Computed values

PET-OMat-S (machine-learned potential) predicts that Sr2NiVO6 (P4/mmm) (remark: without LO-TO splitting) has a highest optical phonon frequency at Γ of 669 cm^-1.
MACE-MPA-0 (machine-learned potential) predicts that AsSbSTe2 (Pm) (remark: without LO-TO splitting) has a highest optical phonon frequency at Γ of 267 cm^-1.
rSCAN predicts that galena (PbS) (Fm-3m) (at 3 GPa) (remark: without LO-TO splitting) has a highest optical phonon frequency at Γ of 98 cm^-1. Experimentally, PbS (Fm-3m) at ambient pressure has a highest zone-centre phonon of 65.04 cm⁻¹ (300 K, zone-centre TO phonon).
SevenNet-l3i5 (machine-learned potential) predicts that ScLuBiAlO6 (R3) (on the lattice of ScGaBiAlO6) (remark: without LO-TO splitting) has a highest optical phonon frequency at Γ of 771 cm^-1.